Ca3NiMnO6 (space group R-3c) / PBEsol+U (remark: not the ground state) / largest spin moment on one atom 3.035 μB [expt.: ordered moment 2.2 μB (for Mn, neutron powder diffraction)]
CaPb2Te3 (space group P-3m1), on the lattice of SrPb2Te3 / r2SCAN / bulk modulus 33 GPa
Hf3Zr3CoBi2 (space group P-62m, hexagonal), ε_biax = +1% in the (0001) plane / LDA / density of states within about 0.2 eV of the Fermi level 0.751 states/eV per atom
CsYMnCl6 (space group P-31m) / BEEF-vdW (remark: doubtful: it includes the strain energy of another functional's geometry) / energy relative to the P312 order 75.89 meV/atom
Cd5Se4Te (space group R3m) / SevenNet-0 (machine-learned potential) / lowest optical phonon at the zone centre (negative if imaginary) 21.52 cm⁻¹
Ag2CdGeTe4 (space group I-42m, tetragonal) / PET-OMAD-S (machine-learned potential) / volume 31.4 Å³/atom
InGaAl3Sb5 (space group R3m, rhombohedral), R3m atomic arrangement with 29% mixed pairs / r2SCAN / energy relative to the R3m order with 14% unlike pairs -0.730 meV/atom
TiCuB (space group Cmcm) / PET-OMat-S (machine-learned potential) / volume 11.0 Å³/atom
Sc3GaAl2N6 (space group Cm), +1.6% uniaxial strain along [001] / PBEsol / hole mass (harmonic mean over directions) 0.580 m_e / energy relative to the unstrained cell 2.285 meV/atom / uniaxial stress, positive in tension 3.963 GPa
Cu2HgSnS4 (space group I-42m), -2% biaxial strain in the (001) plane / N12-SX / calculated band gap 0.85 eV [expt.: unstrained Cu2HgSnS4 (I-42m): optical gap 0.9 eV (at an unstated temperature)]
Ag2TiGaO4 (space group C2/m, monoclinic) / PBEsol / mean distance from the Ti site to its 6 nearest neighbours 2.022 Å
InAlO3 (space group R3c), -0.5% biaxial strain in the (0001) plane / PET-MAD-S 1.6 (machine-learned potential) / volume 10.1 Å³/atom
TiPtTe4 (space group P2/m, monoclinic) / r2SCAN+D3(BJ) / density 7.767 g/cm³ / mean distance to the nearest neighbour 2.719 Å / lattice constant a 6.049 Å / lattice constant b 3.941 Å / lattice constant c 6.755 Å / β of the conventional cell 90.46 °
rock-salt uranium arsenide / r2SCAN+SOC / density of states within about 0.2 eV of the Fermi level 1.701 states/eV per atom / largest spin moment on one atom 2.141 μB / largest orbital moment on one atom, in size 1.606 μB [expt.: ordered moment 1.89 μB (for U)]
Sr3Fe2SnS9 (space group P-3m1, trigonal) / HSE06 / magnetic moment 0.63 μB/atom
post-perovskite Fe2O3 (space group Cmcm), +2.4% biaxial strain in the (010) plane, other dimensions held / PBEsol (remark: doubtful) / energy relative to the unstrained cell 15.30 meV/atom / mean in-plane stress, positive in tension 11.25 GPa